crystal  symmetry  case  method  remark  result  experimental value
tetragonal Hf2RhZn(110)  P4/mmm  9.3 Å film  r²SCAN+rVV10+SOC  doubtful: it includes the strain energy of another functional's geometry  surface formation energy 2.04 J m-2  -
monoclinic In2Ga3Al3P8  Pm  Zn replacing In (site 1 of 2), 1 in 4  r²SCAN  -  unit cell dimension a 6.814 Å; lattice parameter b 3.888 Å; c lattice constant 13.04 Å; average bond length at the dopant site (4 nearest neighbors) 2.373 Å; lattice volume change on a per-atom basis -1.690 %  -
trigonal ScAg2InO4(10-10)  P-3m1  8.4 Å film  HSE12s  -  electron affinity 3.97 eV  -
La3FeAl3Si2  P-62m  (10-10) surface, 12.2 Å film  r²SCAN  -  average DOS within approximately ±0.2 eV of the Fermi level 0.324 states/eV per atom  -
Zr6NbC7  R-3m  neutral Zr vacancy (site 2 of 3), 42-atom cell  r²SCAN  doubtful: the cell's symmetry or starting geometry may have kept it from a lower structure  average DOS within approximately ±0.4 eV of the Fermi level 0.205 states/eV per atom  -
hexagonal Mg2Tl(10-10)  P-62m  7.0 Å film  r²SCAN  doubtful  average DOS within approximately ±0.2 eV of the Fermi level 0.246 states/eV per atom  -
rhombohedral Ba3V2O8 (barium orthovanadate)  R-3m  Sr replacing Ba (10-fold site), 8.33% Sr  SCAN+rVV10  -  computed widest band gap in the vicinity of the Fermi level 4.257 eV; computed energy gap between occupied and unoccupied states 4.257 eV  undoped Ba3V2O8 (R-3m): band gap = 3.8 eV (powder, diffuse reflectance)
orthorhombic Ag2BiSbSe4  Imma  -  PET-MAD-S 1.6 (machine-learned potential)  without LO-TO splitting  highest Γ-point phonon frequency 158 cm^-1  -
MnAu2Zn  Fm-3m  (110) surface, 8.9 Å film  GGA-PBEsol  -  surface formation energy 1.20 J m-2  -
orthorhombic Pd6Cu5Ge(010)  Cmmm  6.3 Å film  r²SCAN+D3(BJ)-ATM  doubtful: it includes the strain energy of another functional's geometry  surface formation energy 1.84 J m-2  -
tetragonal Pd4Ag5  I4/mmm  Cd replacing Ag (next to 6 Ag and 6 Pd), 1 in 15  r²SCAN+SOC  doubtful: it includes the strain energy of another functional's geometry  ΔE_sub -0.80 eV  -
rhombohedral NaCd4P3(11-20)  R-3m  8.6 Å film  TM  -  computed direct gap Eg,dir 0.540 eV  -
triclinic K4As3PH4  P1  -  r²SCAN  doubtful: it includes the strain energy of another functional's geometry  formation enthalpy -0.37 eV/atom  -
monoclinic Au4Ag2Cd3  C2/m  -  HSE  -  average DOS within approximately ±0.4 eV of the Fermi level 0.239 states/eV per atom  -
cubic CaPtPdIn(110)  F-43m  9.4 Å film  r²SCAN+SOC  -  surface formation energy 0.59 J m-2  -
tetragonal Ti4TaN4(100)  I4/m  6.6 Å film  GAM  -  vacuum work function 2.97 eV  -